DFT results

Calculations on Ta7Mo5 (space group Cmmm) with DFT (r2SCAN) yield a shear modulus of elasticity of 74 GPa and a modulus of elasticity in tension of 201 GPa.
With a search for surface states (r2SCAN), we obtain for LaSb3O9 (space group Cmcm) (remark: may differ on a face or cut of like energy) a calculated extension of empty surface states into the gap from the conduction band edge of 0.22 eV, a calculated energy by which filled surface states extend into the bandgap of 0.73 eV and a calculated energy range of the band gap covered by surface states of 0.96 eV.
With DFT (r2SCAN), we obtain for orthorhombic HgLu24Sr11O48 (space group #44) a ΔE_f of -3.53 eV atom⁻¹.
Calculations on cubic MgBa2SeO6(100) surface (space group #225) with DFT (r2SCAN) yield a surface energy per unit area of 1.04 J m⁻².
With DFT (r2SCAN), we obtain for triclinic ordered Hf0.875Zr0.125O2 (space group #1) a self-trapped hole (STH) level above E_v of 1.60 eV and an E_ST (hole) of 0.541 eV.
As measured, CdSiAs2 (I-42d) has a band gap of 1.55 eV (chalcopyrite), a band gap of 1.55 eV (chalcopyrite, at Γ) and a density of 5.12 g/cm³ (chalcopyrite, from lattice constants). With r2SCANh, we obtain for chalcopyrite CdSiAs2 (space group #122) a calculated lowest direct bandgap of 1.61 eV, a calculated band gap with SOC of 1.57 eV, a mass per unit volume of 5.07 g/cm³ and an energy relative to competing phases of -52 meV/atom.
With hybrid DFT (HSE06), we obtain for tetragonal Nb4Ta4Ag7LiO24 (space group #107) a calculated band gap with SOC of 2.87 eV, a mass per unit volume of 7.48 g/cm³ and an energy relative to competing phases of 45 meV/atom.
In experiments on Hg2GeTe4 (I-4), the thermal conductivity is 1 W/(m K) (polycrystal, 323 K, less the electrons' part). Calculations on tetragonal Hg2GeTe4 (space group #82) (temperature: 300) with r2SCAN+rVV10 yield a lattice thermal conductivity along the c axis at 300 K (BTE, r2SCAN) of 0.79 W/(m K).
Experimentally, Ag2GeS3 (Cmc21) has a smallest direct gap of 2.13 eV (powder, UV-vis diffuse reflectance). Calculations on Ag2GeS3 (space group Cmc21) with hybrid DFT (HSE06) yield a calculated lowest direct bandgap of 1.82 eV.
Calculations on hexagonal TiAs(10-12) surface (space group #194) with DFT (r2SCAN) yield a surface energy per unit area of 1.37 J m⁻².
Calculations on hexagonal Mo3KSe3 (space group #176) with DFT (r2SCAN) yield a net magnetization of 0.00 μB/atom.
Calculations on Ti2TaC3 (space group Immm) with DFT (r2SCAN) yield a bulk elastic modulus of 289 GPa.
With DFT (r2SCAN), we obtain for orthorhombic Al5Ni2La (space group #71) a volume of 17.0 Å³/atom.
Calculations on Zr10Hg3Sb3 (space group P-62m) with DFT (r2SCAN) yield a ΔE_f of -0.53 eV atom⁻¹.
With hybrid DFT (HSE06), we obtain for Ca5Ga6O14 (space group Cmc21) a volume of 13.7 Å³/atom.
With DFT (r2SCAN), we obtain for tetragonal Zn2Na2O3 (space group #96) a mass per unit volume of 4.21 g/cm³, an energy relative to competing phases of -16 meV/atom and a cohesive energy per atom of 3.53 eV atom⁻¹.